Simulation summary

vdW-DF-cx run on AlB5P6 (space group Amm2, no. 38) (remark: doubtful: it includes the strain energy of another functional's geometry) finished: enthalpy of formation = 0.2 eV/atom
r²SCAN run on gamma-TiCu (space group P4/nmm) finished: volume per atom = 14 Å³/atom [lab value: volume = 14.22 Å³/atom (diffraction)]
PW91 run on MnZnTiO4 (space group Imma, no. 74), +1.5% [001] uniaxial strain finished: mean density of states in a window of roughly ±0.4 eV centred on E_F = 0.339 states/eV per atom, spin polarization near the Fermi level = 39.44 %, maximum local spin moment = 4.185 μ_B
PBEsol run on scheelite-type silver perrhenate finished: enthalpy of formation = -1.2 eV/atom [lab value: formation enthalpy = -176 kcal/mol (298 K)]
r²SCAN run on ordered GaTe0.5Se0.5, freestanding sheet (remark: doubtful) finished: IP = 5.9 eV
r2SCAN+D3(BJ) run on W4S3Se4Te (space group Cm) finished: directionally averaged hole effective mass (harmonic mean) = 0.844 m0
PBEsol run on BaPb (space group Cmcm) finished: enthalpy of formation = -0.6 eV/atom [lab value: formation enthalpy = -150 kJ/mol, or -0.7773 eV/atom]
PBE+D3(BJ) run on Cu (space group Fm-3m), at 16 GPa finished: mean density of states in a window of roughly ±0.2 eV centred on E_F = 0.282 states/eV per atom, average Fermi velocity = 11.18 10⁵ m/s